{"formula": "Li2CoSnS4", "sg": "Fmm2", "xc": "SCAN", "calculated Eg [eV]": 1.4, "experiment": "Li2CoSnS4 (monoclinic, Pc): band gap = 2.42 eV"}
{"formula": "Na4TeO5", "sg": "P-1", "case": "under 12 GPa pressure", "xc": "PBE", "calculated Eg [eV]": 2.5}
{"formula": "GaAlN2", "sg": "P3m1", "case": "P3m1 atomic arrangement with 12% mixed pairs", "xc": "HSE06", "calculated Eg [eV]": 3.6}
{"formula": "AlB5N3P3", "sg": "Amm2", "xc": "GFN1-xTB (tight binding)", "remark": "doubtful: it relaxed to a cell whose proportions differ from the given one's by over 8%", "calculated Eg [eV]": 0.0}
{"formula": "Al8P2As3Sb3", "sg": "P3m1", "case": "uniaxial strain ∥ [0001]: +2.4%", "xc": "PBEsol+D3(BJ)", "calculated Eg [eV]": 0.2}
{"formula": "Ba3In2O6", "sg": "I4/mmm", "case": "uniaxial strain ∥ [001]: -2.4%", "xc": "HSE06", "calculated Eg [eV]": 2.2, "experiment": "unstrained Ba3In2O6 (tetragonal, I4/mmm): band gap = 2.8 eV (powder)"}
{"formula": "SnSi7", "sg": "Amm2", "case": "under biaxial strain of +2% in the (001) plane, other dimensions fixed", "xc": "r2SCAN", "calculated Eg [eV]": 0.4}
{"formula": "RuAl3", "sg": "P-6m2", "xc": "PBE", "calculated Eg [eV]": 0.0}
{"formula": "zirconium orthogermanate (ZrGeO4)", "sg": "C2/m", "xc": "LDA", "calculated Eg [eV]": 3.6}
{"formula": "wurtzite boron nitride", "xc": "HSE06", "calculated Eg [eV]": 6.6, "experiment": "BN (hexagonal (α-BN), P63/mmc): band gap = 6.0 eV (approximate)"}
{"formula": "In2GaP3", "sg": "Cc", "xc": "HSE06@PBE", "calculated Eg [eV]": 1.5}
{"formula": "TiVSiGe", "sg": "Pmm2", "xc": "LDA", "calculated Eg [eV]": 0.0}